| Crystal | Space group | System | Functional | Remark | Result | lab value |
|---|---|---|---|---|---|---|
| tetragonal MnAu<sub>2</sub>Al | P4/mmm | - | r²SCAN-L | not the ground state | mean density of states in a window of roughly ±0.4 eV centred on E<sub>F</sub> 0.455 states/eV per atom; spin polarization P close to the Fermi level -32.93 %; largest atomic spin magnetic moment 3.974 μ_B | - |
| hexagonal Gd2O2S | P-3m1 | (11-20) surface, 5.7 Å film | HSE06 | - | calculated energy band gap 2.9 eV | bulk Gd2O2S (P-3m1): optical gap 4.6 eV (roughly, at an unstated temperature) |